formula	space group	case	method	remark	result	observed
molybdenum mononitride	P63/mmc, #194	molybdenum-site tin (site 2 of 2), 25% Sn	WC	-	DOS within ~0.4 eV of EF 0.304 states/eV per atom	-
titanium(IV) oxide(001)	Pnma, #62	18.0 Å film	Buckingham (force field)	-	surface energy per unit area 0.7 J/m²	TiO2 (rutile, P42/mnm): mean surface energy 2.2 J/m² (surface enthalpy)
ZnCdPF(11-20)	P-6m2, #187	6.1 Å film	DFT (LDA)	-	ionization potential (IP) 5.7 eV	-
HfSiC2	P3m1, #156	-	DFT (LDA)	doubtful	⟨ε∞⟩ 12.18; static refractive index n(0) averaged over directions 3.490	-
BiCu(10-10)	P63/mmc, #194	15.0 Å film	PBE+D3(BJ)	-	DOS within ~0.2 eV of EF 0.324 states/eV per atom	-
AgCs5SeS2	Cm, #8	-	DFT-PBE	-	atomic volume 44 A^3/atom	-
HfZrTi2Si8	Amm2	neutral Si vacancy (site 4 of 6), 36-atom cell, from the pure elements	DFT-PBE	doubtful: it includes the strain energy of another functional's geometry	formation energy 1.5 eV	-
ordered Ge1.5Si1.5N4	C2, #5	neutral vacancy on the silicon sublattice (site 1 of 2), 28-atom cell	DFT-PBE	doubtful	largest local spin magnetic moment μ_spin 0.461 μ_B	-
Cu2SnS3	Cc	(010) surface, 5.7 Å film	r²SCAN+rVV10	-	ionization potential (IP) 5.1 eV	Cu2SnS3 (Cc): ionisation energy 5.18 eV (powder, photoemission yield spectroscopy)
ordered Sn0.25Si0.75C	P-43m, #215	-	DFT-PBEsol	-	ΔHf 0.1 eV/atom	-
PdSeS	Pca21	(100) surface, 8.7 Å film	DFT (r2SCAN)	doubtful: it includes the strain energy of another functional's geometry	surface energy per unit area 0.6 J/m²	-
W2S3Se	P-6m2	neutral W vacancy (site 3 of 3), 36-atom cell	PBE+D3(BJ)	doubtful: the moment doesn't fit the electron count, so bands are partly filled on this k-mesh	calculated energy gap between occupied and unoccupied states 0.000 eV	-
Ga3TlGe4Te4	Cm, #8	-	PET-OMat-S+D3(BJ) (machine-learned potential)	-	GH 20.04 GPa; E_Hill 49.67 GPa	-
AgCl	P63mc	(10-10) surface, 7.3 Å film	DFT-PBEsol	-	E_vac − E_CBM 4.8 eV	AgCl (Fm-3m): electron affinity 3 eV
Cu3KS2(100)	C2/m, #12	13.2 Å film	DFT-PBEsol	-	ionization potential (IP) 3.4 eV	-
Ta2HfSi6(001)	C222, #21	13.3 Å film	SevenNet-0 (machine-learned potential)	-	surface energy per unit area 1.6 J/m²	-